{"compound": "Tl2AgTiF6", "space_group": "Fm-3m", "method": "GGA-PBE", "softest optical mode frequency at q = 0 (negative if unstable) [1/cm]": -54.77}
{"compound": "BST50", "space_group": "Fm-3m, #225", "system": "+3% biaxial strain in the (001) plane", "method": "GGA-PBE", "E(ε) − E(0) [meV/atom]": 20.61, "mean in-plane normal stress in the tension-positive convention [GPa]": 8.483}
{"compound": "Sc5InN6", "space_group": "P2/m", "system": "+2.4% biaxial strain in the (001) plane, other dimensions held", "method": "GGA-PBE", "electron effective mass [m_0]": 0.30}
{"compound": "B4NbTi3", "space_group": "Pm, #6", "system": "-2.4% biaxial strain in the (010) plane", "method": "GGA-PBE", "density of states N(E) averaged over approximately EF ± 0.2 eV [states/eV per atom]": 0.457, "E(ε) − E(0) [meV/atom]": 21.46, "mean in-plane normal stress in the tension-positive convention [GPa]": -13.55}
{"compound": "S3Te2Zn5", "space_group": "C2, #5", "system": "+1% uniaxial strain along [010]", "method": "r²SCAN", "computed energy gap [eV]": 2.10}
{"compound": "AgCu2Ni3Sn2", "space_group": "Pmm2, #25", "system": "+3.6% biaxial strain in the (001) plane", "method": "PET-OMat-S (machine-learned potential)", "E(ε) − E(0) [meV/atom]": 14.84, "mean in-plane normal stress in the tension-positive convention [GPa]": 4.534}
{"compound": "rock-salt sodium fluoride", "space_group": "Fm-3m, #225", "method": "PBE+D3(BJ)", "remark": "without LO-TO splitting", "highest Γ-point phonon frequency [1/cm]": 253, "observed": "highest zone-centre phonon 250.5 cm⁻¹"}
{"compound": "AlAsGa3P3", "space_group": "Cm, #8", "method": "PBEsol+D3(BJ)", "volume [A^3/atom]": 20.7}
{"compound": "zinc silicon nitride", "space_group": "R3m, #160", "system": "+2.4% biaxial strain in the (0001) plane, other dimensions held", "method": "PET-OMat-S+D3(BJ) (machine-learned potential)", "E(ε) − E(0) [meV/atom]": 14.97, "mean in-plane normal stress in the tension-positive convention [GPa]": 9.129}
{"compound": "AlBGaN3", "space_group": "P3m1, #156", "system": "at 4 GPa", "method": "HSE06@PBE", "computed energy gap [eV]": 4.16}
{"compound": "OSeSn", "space_group": "P2_13, #198", "method": "SevenNet-l3i5 (machine-learned potential)", "volume [A^3/atom]": 17.5}
{"compound": "GeSi", "space_group": "P3m1, #156", "system": "-1.5% biaxial strain in the (11-20) plane", "method": "GFN1-xTB (tight binding)", "volume [A^3/atom]": 22.7}
{"compound": "C5MoTa4", "space_group": "R-3m, #166", "system": "-1.5% biaxial strain in the (10-10) plane", "method": "BLYP", "density of states N(E) averaged over approximately EF ± 0.2 eV [states/eV per atom]": 0.363}
{"compound": "Ba3O9Ti2Zr", "space_group": "Pmm2, #25", "system": "at 10 GPa", "method": "GGA-PBEsol", "first-shell O bond distance (max.) [Å]": 2.092, "dilatation ΔV/V [%]": -5.755}
{"compound": "IrMnS4", "space_group": "P2_1/c, #14", "method": "MACE-MPA-0 (machine-learned potential)", "volume [A^3/atom]": 14.4}
{"compound": "Fe2Co2N", "space_group": "P4/mmm", "system": "-1.6% biaxial strain in the (001) plane", "method": "r²SCAN", "density of states N(E) averaged over approximately EF ± 0.2 eV [states/eV per atom]": 0.777, "spin polarisation near the Fermi level [%]": -71.97, "maximum atom-resolved spin moment [μB]": 2.691}
{"compound": "GeSb2S4", "space_group": "R3m", "method": "LDA", "volume [A^3/atom]": 21.6}
{"compound": "rock-salt potassium fluoride", "system": "+2% uniaxial strain along [001], other dimensions held", "method": "GGA-PBEsol", "remark": "doubtful", "orientationally averaged effective hole mass (harmonic average) [m_0]": 2.671}
{"compound": "AlHfGeN", "space_group": "P-6m2", "system": "at 1.5 GPa", "method": "rev-vdW-DF2", "volume [A^3/atom]": 18.0}
{"compound": "HfZr2Al2N5", "space_group": "R-3m", "method": "vdW-DF-cx", "computed energy gap [eV]": 0.00}
{"compound": "N3Nb2Ti", "space_group": "P2/m, #10", "system": "on the lattice of Hf2TiN3", "method": "GGA-PBE", "computed energy gap [eV]": 0.00}
{"compound": "Al4Co2Ti", "space_group": "Cm, #8", "system": "-0.75% uniaxial strain along [001]", "method": "LDA", "volume [A^3/atom]": 12.7}
{"compound": "GePd6Si2", "space_group": "P-6, #174", "method": "MACE-MPA-0 (machine-learned potential)", "E_form [eV per atom]": -0.65}
{"compound": "AlB3N3P", "space_group": "P3m1, #156", "method": "GFN1-xTB (tight binding)", "remark": "doubtful: it relaxed to a cell whose proportions differ from the given one's by over 8%", "volume [A^3/atom]": 11.1}
{"compound": "Co3Ru3TaW", "space_group": "P4mm, #99", "method": "revTPSS", "density of states N(E) averaged over approximately EF ± 0.2 eV [states/eV per atom]": 0.818}
{"compound": "Pb4GeSn3", "space_group": "P2", "system": "-1% uniaxial strain along [001]", "method": "r²SCAN", "computed energy gap [eV]": 0.00}
{"compound": "VSnS2Se2", "space_group": "P3m1", "system": "+2.25% biaxial strain in the (0001) plane, other dimensions held", "method": "LDA", "net magnetization [Bohr magnetons per atom]": 0.17}
{"compound": "AlBe", "space_group": "P-6m2, #187", "system": "at 4 GPa", "method": "GGA-PBE", "density of states N(E) averaged over approximately EF ± 0.2 eV [states/eV per atom]": 0.392, "mean magnitude of the group velocity on the Fermi surface [10⁵ m/s]": 11.50}
{"compound": "AlCd3", "space_group": "I4/mmm, #139", "system": "at 8 GPa", "method": "GGA-PBEsol", "density of states N(E) averaged over approximately EF ± 0.2 eV [states/eV per atom]": 0.339, "mean magnitude of the group velocity on the Fermi surface [10⁵ m/s]": 13.72}
{"compound": "C5Ta3Ti2", "space_group": "C2/m, #12", "system": "+1.5% uniaxial strain along [010], other dimensions held", "method": "r²SCAN", "density of states N(E) averaged over approximately EF ± 0.2 eV [states/eV per atom]": 0.288, "E(ε) − E(0) [meV/atom]": 4.755, "longitudinal stress in uniaxial tension (+) or compression (−) [GPa]": 9.480}
{"compound": "AlCu2Rh", "space_group": "P4/mmm, #123", "method": "SevenNet-l3i5 (machine-learned potential)", "softest optical mode frequency at q = 0 (negative if unstable) [1/cm]": 141.7}
{"compound": "NbO8Ti2V", "space_group": "Cm, #8", "system": "-2% biaxial strain in the (001) plane", "method": "GGA-PBEsol", "net magnetization [Bohr magnetons per atom]": 0.16}